Calculated properties

* Cd3 S4 Zn1 (P-43m, No. 215): PBEsol volume per atom 23.3 Å³ per atom
* As2 In4 P1 Sb1 (Pmm2, No. 25): PBE+D3(BJ) volume per atom 29.6 Å³ per atom
* Si3 Sn1 (Cm, No. 8): PBE volume per atom 24.0 Å³ per atom
* CuInSnO4 (Imma): LDA volume per atom 12.3 Å³ per atom
* Hf1 O8 Ti3 (I-42m, No. 121): MACE-MPA-0 (machine-learned potential) volume per atom 10.6 Å³ per atom
* GeSiN2O (Cm): MACE-MPA-0 (machine-learned potential) volume per atom 13.1 Å³ per atom
* Al1 Ga1 In1 Sb3 (P3m1, No. 156): PBEsol volume per atom 30.8 Å³ per atom
* gahnite (ZnAl2O4): rigid-ion Morse (force field) volume per atom 9.3 Å³ per atom [experimental value: volume 9.46 Å³/atom (diffraction)]
* Mo5 Ta1 (Cmmm, No. 65): MACE-MPA-0 (machine-learned potential) volume per atom 16.1 Å³ per atom
* Ta3Nb4VC2N6 (Cm): PBEsol volume per atom 10.5 Å³ per atom
* Ge1 Ni8 Si3 (Pm, No. 6): PBE volume per atom 11.3 Å³ per atom
* Ta3CN2 (Amm2): PET-MAD-S 1.6 (machine-learned potential) volume per atom 11.7 Å³ per atom